DFT results

crystal, symmetry, system, theory, heat of formation [eV atom⁻¹], lab value
orthorhombic Hf2Ta4B13, "Cmmm, No. 65", spin-unpolarized, r2SCAN, -0.72, -
Sc2FeAlSi, Imm2, -, r2SCAN, -0.44, -
tetragonal YScAs, "P4/nmm, No. 129", -, PBE, -1.05, -
hexagonal lithium orthoniobate, "P63mc, No. 186", -, r2SCAN, -2.61, -
tetragonal CsFeCuAs2, "P4/nmm, No. 129", -, r2SCAN, -0.29, -
monoclinic Li5Ni8Al5O18, "Cm, No. 8", -, r2SCAN+U, -2.19, -
trigonal CaLa2Au4Sn3, "P3m1, No. 156", -, r2SCAN, -0.79, -
LaRhBi, Pnma, -, PBE, -0.76, -
rhombohedral zinc ferrite, "R3m, No. 160", -, PBE, -1.26, "ZnFe2O4 (cubic, Fd-3m): formation enthalpy = -1179.1 kJ/mol (298 K)"
rhombohedral Li5Te2Br, "R3m, No. 160", -, HSEsol, -1.26, -
monoclinic Rb4Cr3Cl10, "C2, No. 5", -, r2SCAN+U+rVV10, -1.81, -
orthorhombic potassium pyrocarbonate, "Pmc21, No. 26", -, r2SCAN, -1.74, -
orthorhombic lanthanum sulfide, "Cmcm, No. 63", -, r2SCAN+rVV10, -2.46, La2S3 (phase not stated): formation enthalpy = -292 kcal/mol (298 K)
trigonal RbTlMo2O8, "P-3, No. 147", -, r2SCAN, -1.88, -
orthorhombic MnPtSi, "Pnma, No. 62", -, PBE, -0.53, -
monoclinic Cu2MgAl2Te5, "Cm, No. 8", -, r2SCAN, -0.53, -
cubic Mn6BeZnC2, "Fm-3m, No. 225", -, r2SCAN, -0.05, -
orthorhombic KFeI4, "I222, No. 23", -, r2SCAN+rVV10, -0.78, -
orthorhombic cadmium metatantalate, "Cmc21, No. 36", -, r2SCAN, -2.73, -
monoclinic LiDyO2, "P21/c, No. 14", -, HSE06, -3.03, -
Bi5Se2S3I5, Cm, -, r2SCAN+D4, -0.44, "BiS0.6Se0.4I (alloy, Pnma): formation enthalpy = -111.6 kJ/mol (298 K, EMF of concentration cells)"
orthorhombic ZrSiSb, "Pnma, No. 62", -, r2SCAN, -0.59, -
tetragonal Ag2SrSiS4, "I-42m, No. 121", -, r2SCAN, -1.02, -
tetragonal cupric oxide, "P42/mmc, No. 131", -, PBEsol, -0.61, "CuO (tenorite, C2/c): formation enthalpy = -157.3 kJ/mol (298 K)"